- B3As2Sb [P3m1], Sn incorporated on the As sublattice (site 1 of 2), 1 in 8: r²SCAN a-axis lattice constant 3.521 angstrom, lattice constant c 8.684 angstrom, average distance from the dopant site to its 4 nearest neighbors 2.243 angstrom, volume change per atom 2.264 %
- V3TiO8 [Cmmm]: PBEsol a-axis lattice constant 6.420 angstrom, cell parameter along the b axis 6.454 angstrom, lattice constant c 5.687 angstrom
- HfZrO4 [I-4m2], F substituting for O (next to 1 Hf and 2 Zr), 5% F: PBEsol a-axis lattice constant 4.021 angstrom, lattice constant c 10.50 angstrom, average distance from the dopant site to its 3 nearest neighbors 2.222 angstrom, volume change per atom 0.671 %
- CaSrSi [Pnma]: PBE a-axis lattice constant 8.097 angstrom, cell parameter along the b axis 4.939 angstrom, lattice constant c 9.134 angstrom, D_calc 2.833 g/cm³, mean distance to the closest neighbouring atom 3.120 angstrom, minimum nearest-neighbour distance 3.044 angstrom [experimental value: a = 8.108, b = 4.944, c = 9.17 Å (single crystal, single-crystal X-ray diffraction, on the paper's own axes)]
- CdI2-type MgCl2: rev-vdW-DF2 a-axis lattice constant 3.632 angstrom, lattice constant c 5.810 angstrom, D_calc 2.382 g/cm³, mean distance to the closest neighbouring atom 2.507 angstrom, mean spacing of neighbouring layers 5.809 angstrom [experimental value: a = 3.641, c = 5.927 Å (diffraction); MgCl2 (R-3m): density = 2.3 g/cm³ (298 K)]
- ordered NaGa0.5Al0.5O2 [Pc]: PBEsol a-axis lattice constant 5.272 angstrom, cell parameter along the b axis 7.109 angstrom, lattice constant c 5.470 angstrom
- ordered PtGe0.375Si0.625 [Cm], As incorporated on the Si sublattice (next to 6 Pt and 2 Si), 20% As: r²SCAN a-axis lattice constant 11.46 angstrom, cell parameter along the b axis 7.376 angstrom, lattice constant c 8.325 angstrom, average distance from the dopant site to its 8 nearest neighbors 2.698 angstrom, volume change per atom 2.193 %
- WO3 [Cmcm], F incorporated on the O sublattice (next to 2 W), 16.7% F: PBE a-axis lattice constant 5.402 angstrom, cell parameter along the b axis 5.402 angstrom, lattice constant c 7.918 angstrom, average distance from the dopant site to its 2 nearest neighbors 2.086 angstrom, volume change per atom 0.434 %